## Li4NiN2 (Immm)
PBEsol+SOC results
remark: not the ground state
magnetic moment: 0.26 μB/atom

## VPt3 (P63/mmc, hexagonal), spins antiparallel between neighbouring (0001) planes
DFT-HSE06 results
computed energy band gap: 0.00 eV

## UCo2Ge2 (I4/mmm, tetragonal), (001) in-plane biaxial strain of +0.8%
PBEsol+SOC results
remark: doubtful: the cells may be in different spin or electronic states, so their differences needn't come from the stated change
magnetic moment: 0.23 μB/atom

## ZnS (P42/mnm)
DFT-r2SCAN results
computed energy band gap: 2.86 eV
expt.: ZnS (zinc blende, F-43m): band gap = 3.7 eV

## WAlO4 (Cmmm, orthorhombic), uniaxially strained by -0.75% along [010]
DFT-HSE06 results
average DOS within approximately ±0.2 eV of the Fermi level: 0.057 states/eV per atom
strain energy Es: 0.693 meV per atom
longitudinal stress in uniaxial tension (+) or compression (−): -2.968 GPa

## Sn3S2Se4 (P-3m1, trigonal), P-3m1 ordered phase, 33% dissimilar pairs
r2SCAN+D3(BJ) results
unit-cell edge length a: 3.771 Å
cell parameter along the c axis: 18.39 Å
volumetric mass density: 5.398 g/cm³
mean nearest-neighbor separation: 2.655 Å

## Sc2CF2 (P-3m1, trigonal)
r2SCAN+rVV10 results
ΔHf: -2.76 eV atom⁻¹

## ZnAs2 (I4122)
r2SCAN+D4 results
remark: doubtful: it includes the strain energy of another functional's geometry
ΔHf: -0.14 eV atom⁻¹
expt.: ZnAs2 (P21/c): formation enthalpy = -10 kcal/mol (298 K)

## CaBi2SnO6 (R3)
DFT-HSE06 results
remark: doubtful: it includes the strain energy of another functional's geometry
ΔHf: -1.71 eV atom⁻¹

## CdI2 (R-3m, rhombohedral)
evGW@r2SCAN results
computed direct band gap: 4.081 eV
expt.: CdI2 (P63mc): smallest direct gap = 3.8 eV (at an unstated temperature, by optical reflectivity, on a single crystal)

## USbBi (P4/nmm)
DFT (LDA) results
average DOS within approximately ±0.4 eV of the Fermi level: 2.329 states/eV per atom
maximum site-projected spin moment: 1.920 μ_B

## HgMg4S5 (I-4, tetragonal)
PET-OMat-S+D3(BJ) (machine-learned potential) results
ΔHf: -1.24 eV atom⁻¹

## Ta4OsFe3 (P4/mmm)
mBEEF results
magnetic moment: 0.50 μB/atom

## LiPt4Ni2Pd2 (Imm2, orthorhombic)
DFT-PBEsol results
average DOS within approximately ±0.2 eV of the Fermi level: 1.282 states/eV per atom
spin polarization around the Fermi energy: -18.77 %
maximum site-projected spin moment: 0.502 μ_B

## Sn2GeS6 (P-3m1, trigonal), fixed Sn2GeSe6 cell
vdW-DF3-opt1 results
computed energy band gap: 0.23 eV

## MoSe2 (P-6m2, hexagonal), at p = 0.5 GPa
mTASK results
remark: doubtful
directionally averaged hole effective mass (harmonic mean): 1.212 m_0
expt.: MoSe2 (phase not stated): hole mass = 0.67 m_e (monolayer, spin-resolved, lighter of two spin-split valence bands)

## ZrHfSnSe6 (P3m1)
BEEF-vdW results
bulk modulus K: 21 GPa

## Pt (R-3m, rhombohedral)
rev-vdW-DF2 results
average DOS within approximately ±0.2 eV of the Fermi level: 1.902 states/eV per atom
Fermi velocity averaged over the Fermi surface: 3.404 10⁵ m/s
E − E_fcc: 39.76 meV per atom

## Ca2Ir4ZnSn3 (P-4m2, tetragonal)
BLYP results
remark: doubtful: it includes the strain energy of another functional's geometry
ΔHf: -0.38 eV atom⁻¹

## CdZrF6 (P-31c)
DFT-PBEsol results
ΔHf: -3.15 eV atom⁻¹

## RbMoBr6 (R-3m, rhombohedral)
AM05 results
remark: doubtful: it includes the strain energy of another functional's geometry
ΔHf: -1.11 eV atom⁻¹

## AuAg4In (Cmmm, orthorhombic)
AM05 results
remark: doubtful: it includes the strain energy of another functional's geometry
ΔHf: -0.08 eV atom⁻¹

## SrCuH4 (I4/mcm, tetragonal)
DFT-PBEsol results
ΔHf: -0.08 eV atom⁻¹

## Sc4AsS4 (C2/m, monoclinic)
PET-OMAD-S (machine-learned potential) results
bulk modulus K: 68 GPa

## CaLu3Se4 (Cmmm, orthorhombic)
DFT (LDA) results
average DOS within approximately ±0.2 eV of the Fermi level: 0.416 states/eV per atom

## VSn3S7Te (P3m1)
rev-vdW-DF2 results
ΔHf: -0.49 eV atom⁻¹

## C22H24S2 (P-1, triclinic), at p = 2 GPa
HSE06+D3 results
computed direct band gap: 3.363 eV

## TaRu4Al3 (P4/mmm, tetragonal)
HISS results
computed energy band gap: 0.00 eV

## TlPbBr3 (R-3c, rhombohedral)
DFT-HSE06 results
computed energy band gap: 3.07 eV

## HfTi3CN2 (P1, triclinic), uniaxially strained by -0.8% along [100]
DFT-HSE06 results
computed energy band gap: 0.00 eV

## Sc2MnAgC (P4/mmm)
DFT-PBEsol results
remark: not the ground state
vL (polycrystal): 5.752 km s⁻¹
vt (polycrystal): 3.394 km s⁻¹
θD from elastic constants: 451.2 K

## MnAlB (C2/m), +1.2% biaxial strain in the (001) plane
DFT-PBEsol results
mean atomic volume: 10.4 A^3/atom